First-principles data

tetragonal RuIn3 (P4_2/mnm), -0.75% equibiaxial strain in (110) by PBEsol => volume 22 Å³/atom
orthorhombic Cu4Sc4Se7S (Imm2) by PET-MAD-S 1.6 (machine-learned potential) => shear modulus (Hill average) 11.91 GPa, Young's modulus (Hill average) 33.59 GPa, Poisson's ratio (Hill average) 0.411, longitudinal speed of sound in a polycrystal 4.197 km/s, transverse speed of sound in a polycrystal 1.635 km/s, elastic Debye temperature 192.0 K
monoclinic Y5Mo2O12 (C2/m), +3% [100] uniaxial strain, lateral dimensions fixed by PBEsol (remark: doubtful: the gap is so narrow that the bands may be crossed or inverted) => theoretical band gap 0.1 eV
monoclinic Nb2CoAl4 (Cm), ferromagnetic (110) planes stacked antiferromagnetically by HSEsol => theoretical band gap 0.0 eV
trigonal TiPt2S3Se3 (P3m1), +0.8% equibiaxial strain in (0001) by SOGGA (remark: doubtful: the gap is so narrow that the bands may be crossed or inverted) => theoretical smallest direct gap 0.263 eV
orthorhombic Sc5TiZn6 (Immm) by PBEsol (remark: without LO-TO splitting) => top optical phonon 246 cm-1
wurtzite-derived Mg2SbN3 (Cmc21) by HSE06 => theoretical smallest direct gap 2.753 eV
V2GaB (P63/mmc) by r²SCAN => volume 12 Å³/atom
trigonal Mg2HgZnS4 (P3m1) by SCAN+rVV10 => mean electron mass 0.21 m_e
rhombohedral La6IrO12 (R-3), +3% equibiaxial strain in (0001) by r²SCAN => onset of strong absorption (10 per μm) 1.739 eV, refractive index at 589 nm 2.468, refractive index at 193 nm 2.389, extinction coefficient at 193 nm 0.920
rhombohedral In4GaN4Bi (R3m) by BEEF-vdW => density of states within about 0.2 eV of the Fermi level 0.121 states/eV per atom
tetragonal K2MgCl2I2 (I4/mmm), P = 1.5 GPa by HSE06 => bulk modulus 26 GPa
triclinic Cu2SnSiCl12 (P-1) by PBEsol => volume 26 Å³/atom
Fe4B3 (C2/c) by r2SCAN+rVV10 (remark: doubtful: it includes the strain energy of another functional's geometry) => energy of formation -0.2 eV/atom
rhombohedral PNi2GaO6 (R3) by MACE-MPA-0 (machine-learned potential) (remark: without LO-TO splitting) => top optical phonon 754 cm-1
chalcopyrite CuInS2 (I-42d) by r2SCAN+D3(BJ) => theoretical smallest direct gap 0.387 eV; vs experiment: band gap = 1.5 eV (optical absorption and thermoreflectance)
triclinic CsRbLi2GeO4 (P-1) by mBJ => mean electron mass 0.52 m_e
triclinic C12H16Cl2AuN4O2 (P-1), +0.8% equibiaxial strain in (001) by rVV10 => volume 10 Å³/atom
orthorhombic CaSnS3 (Cmcm), constrained to the SrSnS3 lattice by PET-MAD-S 1.6 (machine-learned potential) => bulk modulus 48 GPa
tetragonal MgTl2HfTe4 (P4/nbm) by TM => mean electron mass 0.31 m_e
trigonal Ca2AsI (P3m1), +2.25% [0001]/[1-100] shear strain by LDA (remark: doubtful) => mean electron mass 0.68 m_e
Sn2Cd2S3Te (P4mm) by r²SCAN => volume 25 Å³/atom
orthorhombic Ga2B2N3As (Imm2), constrained to the Al2B2N3As lattice by HLE16 => hole mass (harmonic mean over directions) 0.730 m_e
antiperovskite Sr3SnO, +4.5% [110]/[001] shear strain by PBEsol => energy relative to the unstrained cell 6.876 meV/atom, shear stress 1.859 GPa